{"compound": "Li4(HF2)F3", "space_group": "P-6m2", "method": "DFT (PBE)", "magnetic moment per atom [μB/atom]": 0.00}
{"compound": "AgClF4", "space_group": "I4/mcm", "method": "DFT (r2SCAN)", "calculated VBM–CBM gap [eV]": 1.84}
{"compound": "La2CuTiO6", "space_group": "P21/c", "method": "a learned potential, which relaxed it where DFT didn't", "MLIP-relaxed volume [Å³/atom]": 12.15, "ΔEf (MLIP-only relaxation) [eV per atom]": -3.118, "energy above hull after MLIP-only relaxation [meV/atom]": -6}
{"compound": "nickel aluminum silicide (Ni2Al2Si3)", "space_group": "I4/mmm", "method": "DFT (r2SCAN)", "E_form [eV per atom]": -0.37}
{"compound": "KCu2O2", "space_group": "Cmcm", "method": "DFT (r2SCAN)", "remark": "the magnetic order is undecided", "maximum on-site magnetic moment [Bohr magnetons]": 0.58, "magnetic polarization J [T]": 0.00, "ferromagnetic stabilization energy relative to the lowest competing magnetic order [meV per magnetic atom]": 0.0}
{"compound": "potassium palladium telluride (KPd3Te3)", "space_group": "P31m", "method": "r2SCAN+rVV10", "average volume per atom [Å³/atom]": 27.2}
{"compound": "BiSI", "space_group": "P3m1", "method": "r2SCAN+D4", "average volume per atom [Å³/atom]": 33.2, "experimental value": "BiSI (Pnma): volume = 29.62 Å³/atom (diffraction)"}
{"compound": "nickel cadmium phosphide (Ni4CdP3)", "space_group": "Imm2", "method": "DFT (r2SCAN)", "volumetric mass density [g/cc]": 7.08, "formation energy ΔEcp relative to the most competing phases [meV/atom]": -1, "cohesion energy [eV per atom]": 4.17, "D(EF) [per eV per atom]": 0.41}
{"compound": "lithium beryllium nitride (LiBeN)", "space_group": "P2_1/c", "system": "gap: HSE06, wavelength: 589, thickness: 500", "method": "r2SCAN+rVV10 with independent particles and HSE06's gap", "spread in the absorption edge across light polarizations [eV]": 0.79, "optical absorption coefficient α at 589 nm [per μm]": 0.00, "ε∞ (IPA)": 3.96, "Vd": 28.8}
{"compound": "barium cadmium oxide (Ba2CdO3)", "space_group": "Cmcm", "method": "r2SCAN+rVV10", "average volume per atom [Å³/atom]": 18.4}
{"compound": "In2TiBr6", "space_group": "P4/mnc", "method": "DFT (r2SCAN)", "magnetic moment per atom [μB/atom]": 0.00}
{"compound": "Rb2MgHgF6", "space_group": "P4/mmm", "method": "DFT (r2SCAN)", "volumetric mass density [g/cc]": 5.32, "formation energy ΔEcp relative to the most competing phases [meV/atom]": 22, "cohesion energy [eV per atom]": 3.74}
{"compound": "Cs-Mn-Bi compound CsMn2Bi2", "space_group": "C2/m", "method": "DFT (r2SCAN)", "magnetic moment per atom [μB/atom]": 0.00}
{"compound": "Na2FeP", "space_group": "P4/nmm", "method": "DFT (r2SCAN)", "maximum on-site magnetic moment [Bohr magnetons]": 2.65, "magnetic polarization J [T]": 0.00, "abs((N_↑ − N_↓)/(N_↑ + N_↓)) at EF [%]": 0.0, "ferromagnetic stabilization energy relative to the lowest competing magnetic order [meV per magnetic atom]": -230}
{"compound": "lithium copper iron telluride (LiCuFe2Te4)", "space_group": "I-42m", "method": "hybrid DFT (HSE06)", "calculated VBM–CBM gap [eV]": 1.18}
{"compound": "Sr3B4O6F6", "space_group": "C2", "method": "hybrid DFT (HSE06)", "calculated lowest direct bandgap [eV]": 8.49, "volumetric mass density [g/cc]": 4.06, "formation energy ΔEcp relative to the most competing phases [meV/atom]": 34}
{"compound": "KCa(CO3)F", "space_group": "P-6m2", "method": "DFT (r2SCAN)", "calculated VBM–CBM gap [eV]": 4.97}
{"compound": "lithium copper antimonide (Li2CuSb)", "space_group": "F-43m", "method": "DFT (PBE)", "volumetric mass density [g/cc]": 5.19, "formation energy ΔEcp relative to the most competing phases [meV/atom]": 10, "cohesion energy [eV per atom]": 2.79}
{"compound": "NaPtPb", "space_group": "Pnma", "method": "DFT (r2SCAN)", "volumetric mass density [g/cc]": 10.22, "cohesion energy [eV per atom]": 3.54, "D(EF) [per eV per atom]": 0.441}
{"compound": "Ca3Mn2As2F4", "space_group": "I4/mmm", "method": "DFT (r2SCAN)", "E_form [eV per atom]": -2.73}
{"compound": "Cd5Zn3Se4S4", "space_group": "P-4", "method": "DFT (r2SCAN)", "volumetric mass density [g/cc]": 5.06, "formation energy ΔEcp relative to the most competing phases [meV/atom]": 32, "cohesion energy [eV per atom]": 2.80}
{"compound": "zinc hafnium tantalum oxide (Zn2Hf3Ta2O13)", "space_group": "P-1", "method": "hybrid DFT (HSE06)", "magnetic moment per atom [μB/atom]": 0.00}
{"compound": "NaTlMg2F6", "space_group": "P4/mmm", "method": "DFT (r2SCAN)", "average volume per atom [Å³/atom]": 12.7}
{"compound": "LaCeIr4", "space_group": "R-3m", "method": "DFT (r2SCAN)", "magnetic moment per atom [μB/atom]": 0.12}
{"compound": "La-Sc-Cu compound La2ScCu2", "space_group": "P4/mbm", "method": "DFT (PBE)", "average volume per atom [Å³/atom]": 24.8}
{"compound": "Ca(OH)2·2H2O", "space_group": "Cm", "method": "r2SCAN+rVV10", "calculated lowest direct bandgap [eV]": 5.47}
{"compound": "AgRuF8", "space_group": "P4/nmm", "method": "DFT (PBE)", "magnetic moment per atom [μB/atom]": 0.22}
{"compound": "LuB2O4F", "space_group": "Amm2", "method": "DFT (r2SCAN)", "magnetic moment per atom [μB/atom]": 0.00}
{"compound": "indium hafnium bromide (In2HfBr6)", "space_group": "Fm-3m", "method": "r2SCAN+rVV10", "average volume per atom [Å³/atom]": 31.3}
{"compound": "Sr3Sb2Te2S4", "space_group": "R-3m", "method": "r2SCAN+rVV10", "volumetric mass density [g/cc]": 4.69, "formation energy ΔEcp relative to the most competing phases [meV/atom]": 35, "cohesion energy [eV per atom]": 4.03}
{"compound": "barium zinc bismuth phosphide (BaZn2BiP)", "space_group": "Pnma", "method": "DFT (r2SCAN)", "E_form [eV per atom]": -0.66}
{"compound": "Tl4SnSe3S", "space_group": "P-1", "method": "hybrid DFT (HSE06)", "calculated lowest direct bandgap [eV]": 1.79}